{"compound": "RbTlS5", "space_group": "Cm", "system": "neutral Tl vacancy, 28-atom cell", "method": "LDA", "calculated widest gap in the density of states around E_F [eV]": 1.330, "calculated occupied-unoccupied gap [eV]": 0.183}
{"compound": "La₂NiSn₄", "space_group": "Amm2, orthorhombic", "method": "PET-OMat-S (machine-learned potential)", "V/N [Å^3/atom]": 26.3}
{"compound": "LaCoN₃", "space_group": "C2/m, monoclinic", "system": "(010) facet, film thickness 4.0 Å", "method": "r2SCAN+rVV10", "surface energy per unit area [J/m²]": 0.87}
{"compound": "CdCl₂ (cadmium chloride)", "space_group": "R3̄m, rhombohedral", "system": "2D sheet, 5-layer-thick film", "method": "HSE06@PBE", "calculated VBM–CBM gap [eV]": 4.91, "experimental value": "bulk CdCl2 (R-3m): band gap = 6.4 eV (single crystal, near-normal-incidence reflectance)"}
{"compound": "Ta₂W₂C₃Si", "space_group": "C2/m, monoclinic", "system": "(010) facet, film thickness 4.6 Å", "method": "HSE06", "DOS within ~0.2 eV of E_F [states/eV per atom]": 0.285}
{"compound": "Hf₂ZrNi", "space_group": "P4/mmm, tetragonal", "system": "Co_Ni defect, substituted fraction x = 1/8", "method": "PET-OMat-S (machine-learned potential)", "substitution energy E_sub [eV]": 0.13}
{"compound": "Mg₂TiO₄ (magnesium orthotitanate)", "space_group": "Pbam, orthorhombic", "system": "neutral Mg_Ti defect, 28-atom supercell", "method": "HSE06", "calculated widest gap in the density of states around E_F [eV]": 3.384, "calculated occupied-unoccupied gap [eV]": 0.028, "total spin magnetic moment of the cell [Bohr magnetons]": 2, "largest single-site spin moment (m_max) [Bohr magnetons]": 0.362}
{"compound": "orthorhombic yttrium orthoferrite", "space_group": "Pnma, orthorhombic", "system": "(100) facet, film thickness 5.5 Å", "method": "vdW-DF", "electron work function [eV]": 4.08}
{"compound": "Fe₂Co₃Pd₃", "space_group": "P3m1, trigonal", "system": "(112̄0) facet, film thickness 4.0 Å", "method": "HSE06", "DOS within ~0.2 eV of E_F [states/eV per atom]": 0.281, "spin polarization P close to the Fermi level [%]": -11.23, "largest single-site spin moment (m_max) [Bohr magnetons]": 3.384}
{"compound": "Mg₇PbGe₄", "space_group": "C2/m, monoclinic", "system": "two solute atoms near each other", "method": "PBEsol", "remark": "doubtful: the cells may differ in a second way, such as a distortion that only some of them made, so their differences needn't come from the stated change", "pairwise interaction energy ΔE_int (positive = repulsive) [eV]": 0.009}
{"compound": "VW₃CN₃", "space_group": "P3m1, trigonal", "system": "(112̄0) facet, film thickness 4.3 Å", "method": "r2SCAN", "mean nearest-neighbour (NN) spacing [Å]": 2.039, "separation of the film's two opposite outermost atomic planes [Å]": 2.687, "minimum atomic pair distance r_min [Å]": 1.955}
{"compound": "In₅Ga₃Te₄Se₄", "space_group": "P3m1, trigonal", "system": "P_Se defect (site 2 of 4), substituted fraction x = 1/12", "method": "r2SCAN+D3(BJ)", "lattice parameter a [Å]": 4.072, "c [Å]": 33.90, "average distance from the impurity site to the 3 nearest atoms [Å]": 2.401, "relative change in mean atomic volume [%]": -0.839}
{"compound": "RbFeO₆I", "space_group": "P312, trigonal", "method": "HSE06", "net magnetic moment μ [μB per atom]": 0.22}
{"compound": "MgZr₂In", "space_group": "I4/mmm, tetragonal", "system": "neutral Nᵢ defect, 32-atom supercell", "method": "HSE06", "DOS within ~0.4 eV of E_F [states/eV per atom]": 0.650}
{"compound": "PbZrF₆ (lead hexafluorozirconate)", "system": "(110) slab, t ≈ 9 Å, outermost F atoms replaced with Cl", "method": "HSE03", "ionisation energy [eV]": 8.46}
{"compound": "YCuSe₂", "space_group": "P2₁/c, monoclinic", "system": "La_Y defect, substituted fraction x = 1/8", "method": "PBEsol", "calculated widest gap in the density of states around E_F [eV]": 0.806, "calculated occupied-unoccupied gap [eV]": 0.806}
{"compound": "Sb₂SnSe₅", "space_group": "P1, triclinic", "system": "neutral Va_Se defect (site 2 of 5), 32-atom supercell, elemental reference states", "method": "r2SCAN+D3(BJ)", "defect formation energy [eV]": 1.04}
{"compound": "ScInTe₂", "system": "(101̄0) slab, about 11 Å thick, orientation given in the ordered crystal's axes, with thallium in place of the outermost indium", "method": "r2SCAN", "calculated VBM–CBM gap [eV]": 0.00}
{"compound": "Pb₄CdS₅", "space_group": "Immm, orthorhombic", "method": "r2SCAN", "lattice parameter a [Å]": 4.116, "cell length b [Å]": 5.929, "c [Å]": 20.81, "calculated density [g cm⁻³]": 7.203, "mean nearest-neighbour (NN) spacing [Å]": 2.852, "minimum atomic pair distance r_min [Å]": 2.746}
{"compound": "Sc₂GeTe₄", "space_group": "P1̄, triclinic", "system": "(001) facet, film thickness 19.2 Å", "method": "HSE06", "ionisation energy [eV]": 5.25}
{"compound": "Sc₃Zr", "space_group": "P4/mmm, tetragonal", "system": "(110) facet, film thickness 9.0 Å", "method": "PBEsol", "surface energy per unit area [J/m²]": 1.30}
{"compound": "SnPbHgO₂Cl₂", "space_group": "Cm, monoclinic", "method": "DD-r2SCANH", "calculated VBM–CBM gap [eV]": 3.33}
{"compound": "diamond-cubic germanium", "system": "Ru_Ge defect, substituted fraction x = 1/54", "method": "r2SCAN", "calculated occupied-unoccupied gap [eV]": 0.135}
{"compound": "Sr₄PoS₃", "space_group": "Pm3̄m, cubic", "method": "HSE06", "calculated VBM–CBM gap [eV]": 2.97}
{"compound": "magnesium aluminate spinel", "method": "LDA", "V/N [Å^3/atom]": 9.3, "experimental value": "volume = 9.87 Å³/atom (diffraction)"}
{"compound": "BaIn", "space_group": "Cmcm, orthorhombic", "system": "(001) facet, film thickness 11.0 Å", "method": "HSE06", "calculated VBM–CBM gap [eV]": 0.00}
{"compound": "BaIr₂", "space_group": "P4₃32, cubic", "system": "(001) facet, film thickness 6.7 Å", "method": "SevenNet-l3i5 (machine-learned potential)", "surface energy per unit area [J/m²]": 1.31}
{"compound": "Zr6Ti12O", "space_group": "R-3m", "system": "(0001) surface, 9.6 Å film", "method": "MACE-MPA-0 (machine-learned potential)", "surface energy per unit area [J/m²]": 1.69}
{"compound": "AgCdGaTe₃", "space_group": "Cm, monoclinic", "system": "(010) facet, film thickness 6.7 Å", "method": "r2SCAN+D3(BJ)", "calculated VBM–CBM gap [eV]": 1.40}
{"compound": "Li₃AlGa₂O₆", "space_group": "Cm, monoclinic", "method": "MACE-MPA-0 (machine-learned potential)", "bulk modulus [GPa]": 84}
{"compound": "Hf2Pd3In", "space_group": "P-3m1", "method": "SevenNet-0 (machine-learned potential)", "elastic constant C11 [GPa]": 181.0, "elastic constant C12 [GPa]": 131.3, "elastic constant C13 [GPa]": 108.7, "elastic constant C33 [GPa]": 170.8, "elastic constant C44 [GPa]": 6.76}
{"compound": "Y₄Au₃Zn", "space_group": "Pmm2, orthorhombic", "system": "neutral Va_Au defect (site 2 of 3), 32-atom supercell, elemental reference states", "method": "PBEsol", "defect formation energy [eV]": 2.25}